DFT results

Within r2SCAN, YTlS2 (R-3m) is found to have a wavenumber of the lowest-lying optical phonon at the Brillouin zone centre (negative if imaginary) of 46.65 cm^-1, a one-third of the trace of the high-frequency dielectric tensor of 6.502, a long-wavelength refractive index n∞ averaged over polarisation directions of 2.550 and a ne − no of 0.119.

Within HSE06, rhombohedral intermetallic V4Cr (#166) (sheared by +1.5% between the [11-20] and [0001] axes) is found to have a theoretical VBM–CBM gap of 0.0 eV.

rhombohedral SnInAlSrO6 (#146) (+1% biaxial strain parallel to (11-20)) was studied in HSE06, where its theoretical VBM–CBM gap equals 4.4 eV.

rhombohedral intermetallic Ti2PdAl3 (#166) was studied in HISS, where its net magnetic moment μ equals 0.5 μ_B/atom.

tetragonal strontium platinum oxide (Sr3PtO4) (#139) was studied in r2SCAN (remark: doubtful), where its directional harmonic mean hole mass ⟨1/mh*⟩⁻¹ equals 2.255 m_0.

Within r²SCAN-L, trigonal ordered Al0.5Ga1.5NAs (#156) is found to have an E_form of -0.2 eV/atom.

Within HSE06, trigonal intermetallic Mn2AlPd9 (#164) is found to have a theoretical VBM–CBM gap of 0.0 eV.

zincblende magnesium selenide was studied in OFR2, where its volume per atom equals 26 Å3/atom.

Within DSH, cubic barium indium oxide (BaIn2O4) (#227) is found to have a theoretical VBM–CBM gap of 4.3 eV. Experimentally, BaIn2O4 (monoclinic, P21/c) has a band gap of 2.8 eV (powder, diffuse reflectance).

In2Al2PBi3 (P-4m2) was studied in PBEsol, where its E_form equals 0.1 eV/atom.

altaite (lead(II) telluride) (uniaxial strain ε = +3.6% along [111]) was studied in GFN1-xTB (tight binding) (remark: without LO-TO splitting), where its highest phonon wavenumber at q = 0 (without LO–TO splitting) equals 31 cm^-1. Measurements on unstrained PbTe (rocksalt, Fm-3m) find a highest zone-centre phonon of 25.81 cm⁻¹ (single crystal, 100 K, inelastic neutron scattering).

Within PBEsol, tetragonal hafnium dioxide (-3.6% biaxial strain parallel to (001)) is found to have a ΔE vs. the undeformed cell of 58.28 meV per atom and a mean in-plane stress σ∥ (positive = tensile) of -24.76 GPa.

Within r2SCAN, hexagonal sodium antimonide (#194) (pressure: 8 GPa) is found to have a volume per atom of 23 Å3/atom. Measurements on Na3Sb (P63/mmc) at ambient pressure find a volume of 29.48 Å³/atom (diffraction).

rhombohedral potassium lithium antimonide (KLi2Sb) (#166) was studied in LDA, where its electron effective mass equals 0.19 m_0.

Within r2SCAN, orthorhombic CuLi4NI2 (#71) is found to have a theoretical VBM–CBM gap of 1.5 eV.

Within r2SCAN, monoclinic strontium nitride (Sr3N2) (#12) is found to have a volume per atom of 21 Å3/atom.